{"compound": "HfSnO4", "space_group": "#65", "system": "in the unit cell of SnGeO4", "method": "PBE", "remark": "without LO-TO splitting", "top optical phonon [cm-1]": 919}
{"compound": "cubic perovskite TaKO3", "system": "+2.4% (111) biaxial strain", "experimental value": "unstrained TaKO3 (cubic perovskite, Pm-3m): highest zone-centre phonon = 838 cm⁻¹ (232 K, infrared reflectance)", "method": "PBEsol", "remark": "without LO-TO splitting", "top optical phonon [cm-1]": 507}
{"compound": "rock salt ZrN", "space_group": "#225", "system": "-3% (001) biaxial strain", "method": "PBE", "remark": "without LO-TO splitting", "top optical phonon [cm-1]": 561}
{"compound": "SnGe2Si3N8", "space_group": "#6", "method": "PET-OMat-S (machine-learned potential)", "remark": "without LO-TO splitting", "top optical phonon [cm-1]": 1001}
{"compound": "MgScGaSnN4", "space_group": "Pm", "method": "PBEsol", "remark": "without LO-TO splitting", "top optical phonon [cm-1]": 677}
{"compound": "Na4AsBr", "space_group": "I4/mmm", "system": "-1% biaxial strain in the (001) plane", "method": "PET-OMAD-S (machine-learned potential)", "remark": "without LO-TO splitting", "top optical phonon [cm-1]": 206}
{"compound": "Sn4Li9", "space_group": "#194", "method": "MACE-MPA-0 (machine-learned potential)", "remark": "without LO-TO splitting", "top optical phonon [cm-1]": 380}
{"compound": "AgNa3S2", "space_group": "#72", "system": "-0.5% (001) biaxial strain", "method": "PBEsol", "remark": "without LO-TO splitting", "top optical phonon [cm-1]": 323}
{"compound": "TiAl2SrO6", "space_group": "#121", "method": "r2SCAN", "remark": "without LO-TO splitting", "top optical phonon [cm-1]": 808}
{"compound": "cubic NaTaO3", "space_group": "Pm-3m", "system": "-3% uniaxial strain along [001]", "method": "SevenNet-0+D3(BJ) (machine-learned potential)", "remark": "without LO-TO splitting", "top optical phonon [cm-1]": 688}
{"compound": "CdZnTe2", "space_group": "P-4m2", "system": "-1.5% uniaxial strain along [100], other dimensions held", "method": "bond-order (force field)", "remark": "without LO-TO splitting", "top optical phonon [cm-1]": 241}
{"compound": "AuBiO2", "space_group": "P4mm", "method": "MACE-MPA-0 (machine-learned potential)", "remark": "doubtful: it relaxed to a cell whose proportions differ from the given one's by over 8%; without LO-TO splitting", "top optical phonon [cm-1]": 417}
{"compound": "In2Sc3N5", "space_group": "#139", "system": "+1.5% (001) biaxial strain", "method": "r²SCAN+D3(BJ)", "remark": "without LO-TO splitting", "top optical phonon [cm-1]": 661}
{"compound": "h-BN", "space_group": "#194", "system": "+1.6% uniaxial deformation along [1-100], cell otherwise fixed", "experimental value": "unstrained BN (hexagonal, P63/mmc): highest zone-centre phonon = 1370 cm⁻¹ (Lorentz oscillator parameters from literature infrared data)", "method": "rev-vdW-DF2", "remark": "without LO-TO splitting", "top optical phonon [cm-1]": 1312}
{"compound": "ZrHfPb2O6", "space_group": "#123", "method": "MACE-MPA-0 (machine-learned potential)", "remark": "without LO-TO splitting", "top optical phonon [cm-1]": 740}
{"compound": "Cu3Au-type Pt3Sc", "method": "PBEsol", "remark": "without LO-TO splitting", "top optical phonon [cm-1]": 240}